DFT results

We ran DFT-r2SCAN on ordered PbZr₀.₅Ti₀.₅O₃ (space group I4mm) and found that its computed minimum direct band gap with spin-orbit coupling is 2.94 eV.
We ran r2SCAN+rVV10 on GeAs2Te4 (space group R-3m) and found that its computed minimum direct band gap with spin-orbit coupling is 0.24 eV.
When BaBiBS₄ (space group C2/m) is calculated with DFT-r2SCAN, the computed minimum direct band gap with spin-orbit coupling is 2.19 eV. Experimentally, it has a band gap of 2.34 eV (experimental value quoted from Geng et al.).